BEEF-vdW gives zirconium vanadium carbide (Zr$_{2}$VC) (P-6m2) (at the lattice parameters of Zr$_{2}$TiC) a density of states within about 0.2 eV of the Fermi energy of 1.223 states/eV per atom.
GGA-PBEsol predicts that Al$_{2}$PSbO$_{8}$ (Cmmm) has a conduction-band effective mass of 0.33 mₑ.
HSE12 gives strontium gold copper germanide (SrAuCuGe$_{2}$) (I-4m2) (+0.75% isotropic strain within the (001) plane) a density of states within about 0.2 eV of the Fermi energy of 0.261 states/eV per atom, an energy difference ΔE with respect to the unstrained lattice of 0.837 meV/atom and an average of the two in-plane principal stresses (tension taken as positive) of 0.914 GPa.
LDA gives I (P2/c) (+1% isotropic strain within the (001) plane) a cell volume per atom of 38 Å³/atom. In experiments on unstrained I (Cmce), the volume is 42.63 Å³/atom (diffraction).
r²SCAN predicts that half-Heusler YPtSb (-2.25% strain along the [111] axis, no transverse cell relaxation) has an energy difference ΔE with respect to the unstrained lattice of 7.101 meV/atom and an axial stress under uniaxial loading (tensile positive) of -4.355 GPa.
HSE predicts that ordered BePbP$_{0.5}$As$_{1.5}$ (C2) has a theoretical band gap of 0.5 eV.
rMS-RPBEl gives Si$_{5}$CGe$_{4}$ (I-4m2) (under 3 GPa pressure) a theoretical band gap of 0.0 eV.
MACE-MPA-0 (machine-learned potential) gives intermetallic CaAg$_{4}$Zn$_{2}$ (I4/mmm) a cell volume per atom of 19 Å³/atom.
r²SCAN gives intermetallic AgCu$_{4}$Sn (F-43m) (remark: without LO-TO splitting) a highest Γ-point phonon frequency of 309 cm-1.
SCAN+rVV10 gives K4ZnSb2 (R-3m) a cell volume per atom of 42 Å³/atom.
r²SCAN predicts that BaSnS3 (C2/m) has a formation enthalpy of -1.3 eV per atom.
GGA-PBEsol gives Ga$_{2}$AlP$_{2}$Sb (I-4m2) a theoretical band gap of 0.5 eV.
BLYP predicts that Y2ZrAg3 (P-3m1) has a density of states within about 0.2 eV of the Fermi energy of 1.272 states/eV per atom.
r²SCAN gives cesium rubidium silver antimonide (CsRbAgSb) (Ama2) (+3% isotropic strain within the (001) plane) a lattice parameter along the a axis of 6.923 Å, a lattice parameter b of 8.741 Å, a lattice parameter c of 11.21 Å, a density of 4.387 g cm⁻³, an average nearest-neighbor distance ⟨d$_{NN}$⟩ of 3.239 Å and a smallest first-neighbour distance of silver of 2.717 Å.
r²SCAN predicts that intermetallic HfTaCu (P4/mmm) has a cell volume per atom of 17 Å³/atom.
MS2 gives SnGe$_{4}$C (I-4m2) (remark: doubtful: the average over energy may be far from the value at the Fermi level itself, and can even change the other way) a density of states within about 0.2 eV of the Fermi energy of 0.180 states/eV per atom.
HISS gives intermetallic ScMoV$_{4}$ (F-43m) a cell volume per atom of 15 Å³/atom.
HSE gives BaMgAsBr (P4/nmm) (-2% isotropic strain within the (110) plane) a cell volume per atom of 29 Å³/atom.
HSE predicts that Sc3Co2Ga (P4/mmm) has a theoretical band gap of 0.0 eV.
r²SCAN gives ordered Mo$_{0.5}$W$_{0.5}$Ge$_{2}$ (Cmmm) a formation enthalpy of 0.0 eV per atom.
SG4 predicts that lead aluminum sulfide (PbAl$_{2}$S$_{4}$) (I422) has a minimum optical phonon frequency ω$_{min}$ at the Γ point (imaginary modes negative) of 23.00 cm-1, a mean clamped-ion dielectric constant of 7.392, an orientationally averaged refractive index in the long-wavelength limit of 2.719 and an optical birefringence (extraordinary minus ordinary) of -0.115.
GGA-PBEsol predicts that Pb$_{3}$Zn$_{2}$Se$_{2}$Te$_{3}$ (R3m) has a cell volume per atom of 34 Å³/atom.
SevenNet-0 (machine-learned potential) gives strontium ruthenium thallium oxide (Sr$_{2}$RuTlO$_{6}$) (Fm-3m) (remark: not the ground state) a formation enthalpy of -1.6 eV per atom.
OFR2 predicts that intermetallic YZrSn (P4/nmm) has a formation enthalpy of -0.7 eV per atom.